Simulation summary

Q: What does DFT-PBEsol give for trigonal Te (under uniaxial strain of -1.2% in the [1-100] direction) (remark: without LO-TO splitting)?
A: The highest-frequency Γ mode without LO–TO splitting is 126 1/cm.
In the lab, unstrained Te (crystalline tellurium (helical chains), P3121) shows a highest zone-centre phonon of 144 cm⁻¹ (Raman spectroscopy).

Task: estimate the vdW-DF-cx result for trigonal CdBeSSe in P3m1, #156 (remark: doubtful; without LO-TO splitting).
Answer: highest-frequency Γ mode without LO–TO splitting 327 1/cm

Q: What does DFT (LDA) give for cubic PbTiO$_{3}$ in Pm-3m, #221 (remark: without LO-TO splitting)?
A: The highest-frequency Γ mode without LO–TO splitting is 519 1/cm.
When PbTiO3 (tetragonal, P4mm) is measured, the highest zone-centre phonon is 794 cm⁻¹ (single crystal, A1(LO3) mode, Raman).

Task: estimate the DFT-PBEsol result for SnGe in F-43m (remark: without LO-TO splitting).
Answer: highest-frequency Γ mode without LO–TO splitting 218 1/cm

Q: What does Tersoff (force field) give for hexagonal-diamond Ge in P63/mmc (-3% biaxial strain in the (0001) plane, other dimensions held) (remark: without LO-TO splitting)?
A: The highest-frequency Γ mode without LO–TO splitting is 360 1/cm.
Measurements on unstrained Ge (4-layer polytype, P63/mmc) find a highest zone-centre phonon of 299 cm⁻¹ (powder, Raman).

Task: estimate the DFT-PBE result for rhombohedral TiSiC$_{2}$ in R3m, #160 (under uniaxial strain of +2% in the [0001] direction) (remark: without LO-TO splitting).
Answer: highest-frequency Γ mode without LO–TO splitting 715 1/cm

Q: What does PET-OMat-S+D3(BJ) (machine-learned potential) give for orthorhombic Al$_{3}$P$_{2}$As in Imm2, #44 (remark: without LO-TO splitting)?
A: The highest-frequency Γ mode without LO–TO splitting is 441 1/cm.

Task: estimate the PET-OMat-S (machine-learned potential) result for tetragonal CuAlSiSe$_{4}$ in I-4, #82 ((001) biaxial strain, ε = -1.5%) (remark: without LO-TO splitting).
Answer: highest-frequency Γ mode without LO–TO splitting 409 1/cm

Q: What does Tersoff (force field) give for wurtzite Si$_{0.5}$Ge$_{0.5}$ (under uniaxial strain of +2.4% in the [11-20] direction) (remark: without LO-TO splitting)?
A: The highest-frequency Γ mode without LO–TO splitting is 443 1/cm.
Measurements on Si0.5Ge0.5 (diamond-type random alloy, Fd-3m) find a highest zone-centre phonon of 490 cm⁻¹ (film, 300 K, Raman scattering).

Task: estimate the rigid-ion Morse (force field) result for trigonal BaSr$_{2}$Zr$_{3}$O$_{9}$ in P-3m1, #164 (remark: without LO-TO splitting).
Answer: highest-frequency Γ mode without LO–TO splitting 947 1/cm

Q: What does DFT-PBE give for monoclinic MnFeGa$_{2}$F$_{10}$ in C2/m, #12 (remark: without LO-TO splitting)?
A: The highest-frequency Γ mode without LO–TO splitting is 580 1/cm.

Q: What does DFT-PBE give for orthorhombic Pb$_{2}$ZrTiO$_{6}$ in Pmm2, #25 (remark: without LO-TO splitting)?
A: The highest-frequency Γ mode without LO–TO splitting is 718 1/cm.